With HSE06, we obtain for Rb2TeS4 [C2/m] an atomic volume of 30.6 Å³ per atom.

Calculations on KPd2As2 [I4/mmm] with r2SCAN+rVV10 yield a formation energy of -0.43 eV atom⁻¹.

With r²SCAN, we obtain for Nd3S4 (neodymium sulfide) [I4/mmm, tetragonal] a volumetric mass density of 4.98 g/cm^3, an energy relative to competing phases of 68 meV/atom and a total density of states (TDOS) at E_F of 0.24 per eV per atom. When Nd3S4 (I-43d) is measured, the density is 6.02 g/cm³ (x-ray).

With r2SCAN+U+rVV10, we obtain for CoO8P2Sb [P-1, triclinic] a volumetric mass density of 4.24 g/cm^3 and an energy relative to competing phases of 58 meV/atom.

Calculations on CdBe2Se3 (cadmium beryllium selenide) [Fdd2, orthorhombic] with r2SCAN+rVV10 yield a largest principal value of the r2SCAN BTE lattice thermal conductivity tensor at 300 K of 6.89 W/m-K.

With HSE06, we obtain for O9Sb4Zn [P2/c, monoclinic] a calculated bandgap of 3.52 eV.

With r2SCAN with independent particles and HSE06's gap, where absorption reaches 1 per μm, we obtain for Zn5SeS4 [I-4m2] a threshold energy hν for an absorption coefficient of 1 per micron of 3.19 eV.

With HSE06, we obtain for GeO4Pb [I-4, tetragonal] a calculated bandgap of 3.19 eV.

Calculations on Sc4SbTe3 [P63/mmc] with r2SCAN+rVV10 yield a formation energy of -1.33 eV atom⁻¹.

Calculations on Zr5Sn4 intermetallic [P63/mcm, hexagonal] with r2SCAN+rVV10 yield a shear elastic modulus of 71 GPa and a Young's modulus (Y) of 177 GPa.

With HSE06, we obtain for AgInGeSe4 [I-4] a calculated minimum direct energy gap of 1.86 eV.

Calculations on Ag2CrCl6 [P-1] with HSE06 (remark: without spin-orbit coupling) yield an n-type Fermi surface complexity factor N_v*K* from HSE06 of 2.6, a HSE06 conduction-band effective mass in the light-mass direction of 1.25 m_e, a m_e* (HSE06, heaviest direction) of 15.87 m_e, a HSE06 minimum direct CB1–CB2 splitting near the CBM of 2.48 eV, an assured electron Fermi-surface complexity factor N_v*K* at the HSE06 level of 2.1 and an assured electron DOS mass m_de calculated with the HSE06 hybrid functional of 2.89 m_e.

Calculations on Cu2MgSiS4 [Pmn21] with ensemble Monte Carlo (on r2SCAN's valleys corrected by HSE06) yield a relative decrease in electron velocity between the peak-velocity field and twice that field of 23 %, an electron peak velocity v_peak of 1.18 10⁷ cm/s, a field required for 90% of maximum electron velocity of 34 kV/cm, an electron mobility parallel to the electric field (Monte Carlo) of 520 cm² V⁻¹ s⁻¹, an electron peak-velocity field of 50 kV/cm and an average electron energy at 100 kV/cm of 0.212 eV.

With r²SCAN, we obtain for La4Zn3Bi8 intermetallic [I-42m, tetragonal] an a* minus b* in the CIE L*a*b* colour space of 3.4.

With HSE06, we obtain for 10H-SiC [P3m1] an atomic volume of 10.3 Å³ per atom. Experiment gives it a volume of 10.34 Å³/atom (diffraction).

Calculations on Mg2CdSe3 (magnesium cadmium selenide) [Cc, monoclinic] (bands: hse06, direction: fastest, kelvin: 300, field: 100, length: 50, screening: 0.087) with ensemble Monte Carlo (on r2SCAN's valleys corrected by HSE06, with an input set by hand) (remark: with an input chosen by hand) yield an electron peak velocity v_peak of 1.78 10⁷ cm/s, a field required for 90% of maximum electron velocity of 61 kV/cm, an electron peak-velocity field of 78 kV/cm, a relative decrease in electron velocity between the peak-velocity field and twice that field of 34 %, an electron drift velocity v_d at E = 100 kV/cm of 1.63 10⁷ cm/s and an average electron energy at 100 kV/cm of 0.702 eV.

With r2SCAN+rVV10, from the Fermi surface, we obtain for H3Nb4S6Se2 [P63/mmc, hexagonal] a mean plasma frequency of 0.91 eV.

With optB86b-vdW, we obtain for LiHf3Te6 (lithium hafnium telluride) [P-3m1, trigonal] a formation energy of -0.85 eV atom⁻¹.

With r²SCAN, we obtain for Ba2SnS3F2 [Pnma] a volumetric mass density of 4.56 g/cm^3, an energy relative to competing phases of -56 meV/atom and an atomisation energy per atom of 4.70 eV atom⁻¹.

Calculations on NaLuTe2 (sodium lutetium telluride) [R-3m, rhombohedral] with HSE06 yield a calculated bandgap of 1.88 eV.

Calculations on TbScTe [P4/nmm] with PBEsol (remark: 4f moments left out; the magnetic order is undecided) yield a magnetic moment of 0.00 μB/atom.

Calculations on a (130)-oriented surface of Ca5Al2Bi6 intermetallic [Pbam, orthorhombic] with r²SCAN yield a work function φ of 4.10 eV.

Calculations on perovskite neodymium chromite with r2SCAN+U (remark: 4f moments left out) yield a largest local moment of 2.38 μB, a volume magnetization μ_0M of 0.00 T and an E(lowest non-FM order) − E(FM) of -46 meV per magnetic atom. Experiment gives NdCrO3 (Pnma) an ordered moment of 2.6 μB (orthorhombic perovskite, for Cr, neutron diffraction).

Calculations on Ho2Re2C3 (holmium rhenium carbide) [C2/m, monoclinic] with r²SCAN yield a bulk modulus K of 188 GPa.

With r2SCAN+rVV10, we obtain for Y4Se7 (yttrium selenide) [P-42m, tetragonal] a magnetic moment of 0.00 μB/atom.

Calculations on the (011) surface of BaY2MgO5 [Immm] with r²SCAN yield a surface energy σ of 1.20 J/m2.

Calculations on BaLu2O4 (barium lutetium oxide) [Pnma, orthorhombic] with DD-RSH-CAM with spin-orbit coupling yield a calculated minimum direct energy gap less the fundamental gap with the dielectric-dependent range-separated hybrid DD-RSH-CAM of 0.00 eV.

With r²SCAN, we obtain for a (10-11)-oriented surface of Ti5VFe4 intermetallic [R-3m, rhombohedral] a work function φ of 3.56 eV.

With r²SCAN, we obtain for SnTaO3 (tin tantalum oxide) [C2, monoclinic] a magnetic moment of 0.00 μB/atom.

Calculations on defect chalcopyrite HgGa2Te4 [I-4] (temperature: 300) with Boltzmann equation in r2SCAN yield a κ_l,avg (300 K, phonon BTE, r2SCAN) of 1.91 W/m-K, a lowest principal lattice thermal conductivity at 300 K from the phonon Boltzmann equation with r2SCAN force constants of 1.88 W/m-K, a ratio of κ_L in the most conductive direction to that in the least conductive at 300 K (Boltzmann transport, r²SCAN) of 1.02 and a mean relative phonon linewidth at 300 K (r2SCAN) of 1.4 %.

Calculations on defect chalcopyrite HgIn2Te4 with HSE06, with r2SCAN's spin-orbit correction yield a calculated absorber energy bandgap (E_g) in the photodiode of 1.04 eV.

With r²SCAN, we obtain for CuGaTe2 (copper gallium telluride) [P-4m2, tetragonal] (temperature: 300) a phonon thermal conductivity along the c axis at 300 K from r2SCAN Boltzmann transport calculations of 11.96 W/m-K. Experimentally, CuGaTe2 (chalcopyrite, I-42d) has a thermal conductivity of 0.064 W/(cm K).